1. SnSi2CGe2 in P3m1, trigonal: PET-OMat-S (machine-learned potential) compression modulus 75 GPa
2. Sc2CrFeO6 in R3, rhombohedral: PET-OMat-S (machine-learned potential) compression modulus 174 GPa
3. cubic CsPbBr3 in Pm-3m, cubic: r2SCAN+D3(BJ) compression modulus 22 GPa [observed: CsPbBr3 (orthorhombic perovskite, Pnma): bulk modulus = 17.5 GPa (300 K, high-pressure synchrotron powder XRD)]
4. SnSi5 in P3m1, trigonal: LDA compression modulus 82 GPa
5. TiNbCo3Al3 in P-4m2: PET-OMat-S (machine-learned potential) compression modulus 147 GPa
6. PdFe5 in P-6m2, hexagonal: EAM (force field) compression modulus 117 GPa
7. cubic perovskite GeTiO3: LDA compression modulus 211 GPa
8. MnFePtCo in P4mm, tetragonal: MACE-MPA-0 (machine-learned potential) compression modulus 183 GPa